{"formula": "Cd2AsI", "sg": "P3m1", "xc": "PET-OMAD-S+D3(BJ) (machine-learned potential)", "atomic volume [Å³ per atom]": 31.1}
{"formula": "ZrGeO4 (zirconium germanate)", "sg": "#150", "case": "at 0.5 GPa", "xc": "DFT (PBEsol)", "atomic volume [Å³ per atom]": 21.0, "measured": "ZrGeO4 (I41/a) at ambient pressure: volume = 10.41 Å³/atom (diffraction)"}
{"formula": "D024 HfPt3", "xc": "DFT (r2SCAN)", "atomic volume [Å³ per atom]": 16.1, "measured": "volume = 15.83 Å³/atom (diffraction)"}
{"formula": "α-germanium monotelluride", "xc": "DFT (r2SCAN)", "atomic volume [Å³ per atom]": 27.9, "measured": "GeTe (Fm-3m): volume = 27.27 Å³/atom (diffraction)"}
{"formula": "PtCu3", "sg": "#12", "case": "-1.5% biaxial strain in the (100) plane", "xc": "DFT (r2SCAN)", "atomic volume [Å³ per atom]": 12.4}
{"formula": "Ba10N5ClBr4", "sg": "#166", "case": "+2.25% uniaxial strain along [11-20]", "xc": "PET-OMAD-S (machine-learned potential)", "atomic volume [Å³ per atom]": 28.4}
{"formula": "In2B5AlN8", "sg": "P3m1", "case": "+1% biaxial strain in the (0001) plane", "xc": "DFT (PBE)", "atomic volume [Å³ per atom]": 8.9}
{"formula": "AlIn", "sg": "Imma", "xc": "PET-OMAD-S (machine-learned potential)", "atomic volume [Å³ per atom]": 21.2}